Simulation summary

At the PBE level, a two-dimensional structure of PtZrS4 (in-plane uniaxial ε = +1%, ⊥ shortest lattice translation) shows a computed band gap of 0.86 eV.
At the PBE level, trigonal ZnMgSSe [P3m1] (biaxial ε_∥ = +1%, (0001) plane) shows a static dielectric constant of 9.1.
At the LDA level, trigonal BaSb2O6 [P-31m] shows a volume of 15.6 Å³ per atom. Experimentally, it has a volume of 15.59 Å³/atom (294 K, diffraction).
According to MACE-MPA-0 (machine-learned potential), a two-dimensional structure of HfSeTe (in-plane strain: +1.5%, biaxial) has an energy relative to the unstrained cell of 3.781 meV/atom and a mean in-plane stress, positive in tension of 0.895 N/m.
At the PBE+D3(BJ) level, trigonal TiSSe [P3m1] (remark: without LO-TO splitting) shows a highest zone-center phonon frequency of 359 cm⁻¹.
According to r2SCAN, tetragonal ScMgKN2 [P-4m2] (+2.4% [001] uniaxial strain) has a lowest optical phonon at the zone centre (negative if imaginary) of 50.10 cm⁻¹.
According to MS2, a two-dimensional structure of Ta2SiTe2 has a density of states within about 0.2 eV of the Fermi level of 0.274 states/eV per atom.
According to AM05, a two-dimensional structure of ScBiSeTe2 (remark: doubtful: the k-points may have missed a band edge, or a crossing of bands) has an ionization potential of 5.39 eV.